PET-OMAD-S (machine-learned potential) predicts that a V$_\text{Nb}^{×}$ center (site 1 of 2) in orthorhombic ordered Ta$_{0.5}$Nb$_{0.5}$N (Pmm2) (24-atom supercell, referenced to the pure elements) has an E$_{f}$ of 2.95 eV. PBEsol+D3(BJ) gives the (0001) trigonal Au$_{2}$Ag surface (P$\bar{3}$m1) (21.1 Å thick) a computed VBM–CBM gap of 0.00 eV. PBE+D3(BJ) gives an As$_\text{S}$ center in demicheleite-(Cl) (BiSCl) (substituted fraction x = 1/8) (remark: doubtful: the moment doesn't fit the electron count, so bands are partly filled on this k-mesh) a net spin magnetisation per cell of 0.705 Bohr magnetons and a largest atomic spin magnetic moment of 0.142 Bohr magnetons. PBE+D3(BJ) gives a nanosheet of trigonal ordered GaTe$_{0.5}$Se$_{0.5}$ (P$\bar{3}$m1) (2L) an ionisation energy of 4.97 eV. PBE predicts that a sheet of HfSSe has a lattice constant a of 3.722 Å and a thickness excluding van der Waals radii of 3.018 Å. PBE gives an In$_\text{Si}$ center in rhombohedral NbSiC$_{2}$ (R3m) (substituted fraction x = 1/7) a DOS near E$_{F}$ (about ±0.4 eV) of 0.365 states/eV per atom. PBE gives cubic ordered K$_{0.75}$Na$_{0.25}$H (Pm$\bar{3}$m) a computed VBM–CBM gap of 2.23 eV. PBE+D3 gives a H$_\text{i}^{×}$ center in monoclinic BaCuB$_{2}$O$_{5}$ (C2) (supercell of 27 atoms) (remark: doubtful: the moment doesn't fit the electron count, so bands are partly filled on this k-mesh) a net spin magnetisation per cell of 1.595 Bohr magnetons and a largest atomic spin magnetic moment of 0.531 Bohr magnetons. vdW-DF predicts that a nanosheet of monoclinic CrCl$_{3}$ (2L) has a magnetic moment of 0.75 μ_B/atom. SevenNet-0 (machine-learned potential) predicts that the (001) orthorhombic Mg$_{2}$Cd surface (Cmcm) (12.6 Å thick) has a surface energy of 0.49 J/m². rSCAN predicts that rock-salt LiF has a V/N of 8.1 Å3/atom. Experimentally, it has a volume of 8.17 Å³/atom (diffraction). HSE06 gives a nanosheet of ordered Zr$_{0.25}$Ti$_{0.75}$Se$_{2}$ a WF of 5.21 eV. PBEsol gives 2H-LiNbS$_{2}$ a computed smallest direct gap of 1.625 eV. PET-OMat-S+D3(BJ) (machine-learned potential) predicts that tetragonal CsPbBr$_{2}$Cl (P4/mmm) has a VRH shear modulus G of 9.22 GPa, an E$_{Hill}$ of 24.22 GPa and a highest Gamma-point phonon wavenumber of the calculated cell of 129.9 cm⁻¹. PBE gives the (001) monoclinic ZrO$_{2}$ surface (P2$_{1}$/c) (10.4 Å thick) an electron affinity of 3.42 eV. In the lab, ZrO2 (phase not stated) shows an electron affinity of 2.5 eV. LDA gives M'-YTaO$_{4}$ (P2/c) a computed VBM–CBM gap of 3.92 eV. Experiment gives YTaO4 (P2/c) an optical gap of 5.1 eV (at an unstated temperature, from absorption and luminescence, on a powder).